Computed values

compound; symmetry; system; lab value; theory; mean atomic volume [A^3/atom]
ordered Cd₀.₂₅Zn₀.₇₅O; I4̄2m; -; -; r2SCAN meta-GGA; 12.9
beta-lithium metaaluminate; -; -; LiAlO2 (P41212): volume 10.52 Å³/atom (diffraction); GGA-PBEsol; 10.1
NbRuN2; P-6; at 4.5 GPa; -; GGA-PBEsol; 10.6
ordered Cd₀.₅Zn₀.₅Se; R3m; -; -; PET-OMAD-S+D3(BJ) (machine-learned potential); 24.4
Er₄CoSi₁₂; Im3̄m; -; -; GGA-PBE; 16.4
RbSrBi; Imm2; -; -; GGA-PBEsol; 42.3
Cs₂Ni₃P₂I₂; Fmm2; under biaxial strain of +1% in the (100) plane; -; GGA-PBEsol; 28.8
ordered Hf₀.₂₅Zr₀.₇₅Se₂; P4̄3m; at a pressure of 2 GPa; -; GFN1-xTB (tight binding); 23.0
GeSb₂S₄; R3m; under biaxial strain of -0.75% in the (0001) plane; -; rev-vdW-DF2; 23.0
BaPbGe2O6; P4/mmm; -; -; GGA-PBEsol; 11.6
La₅Pb₃C; P6₃/mcm; -; -; GGA-PBEsol; 29.7
Mg3ZnS4; Pm-3m; -0.75% biaxial strain in the (001) plane; -; GGA-PBE; 17.7